Crystal & Space group & Case & measured & Theory & Remark & Result \\
\hline
wurtzite mercury(II) sulfide & - & - & HgS (P3121): highest zone-centre phonon 342 cm⁻¹ (Raman and infrared spectroscopy) & PET-MAD-S 1.6 (machine-learned potential) & without LO-TO splitting & highest zone-center phonon 278 cm⁻¹ \\
palladium monoselenide & P4$_{2}$/m & - & PdSe (P42/mbc): volume 19.50 Å³/atom (153 K, diffraction) & r2SCAN & - & volume 20.0 Å³ per atom \\
SrAl2ZrO6 & R32 & at 6 GPa & - & PBE & doubtful & hole mass (harmonic mean over directions) 1.963 m_e \\
CoFeB$_{2}$ & Amm2 & -1% uniaxial strain parallel to [100] & - & PBE & - & density of states within about 0.2 eV of the Fermi level 0.617 states/eV per atom; mean Fermi velocity 2.099 10⁵ m/s; spin polarisation near the Fermi level -31.77 %; largest spin moment on one atom 1.022 μB; energy relative to the unstrained cell 0.597 meV/atom; uniaxial stress, positive in tension -2.731 GPa \\